Task: estimate the HSE06 result for TaMn4Ru (space group F-43m) (remark: without LO-TO splitting).
Answer: top zone-centre optical mode 380 cm-1

In experiments on BaS2 (C2/c), the highest zone-centre phonon is 474 cm⁻¹ (nanostructure, Raman).
Task: estimate the GAM result for BaS2 (space group Immm) (+2.4% biaxial strain in the (010) plane) (remark: without LO-TO splitting).
Answer: top zone-centre optical mode 534 cm-1

Task: estimate the r²SCAN result for BaBi2B2O7 (space group R32).
Answer: harmonic average of the effective mass of holes over crystal directions 1.320 mₑ

Q: What does PET-OMat-S (machine-learned potential) give for HfAuCuIn (space group F-43m) (remark: without LO-TO splitting)?
A: The top zone-centre optical mode is 135 cm-1.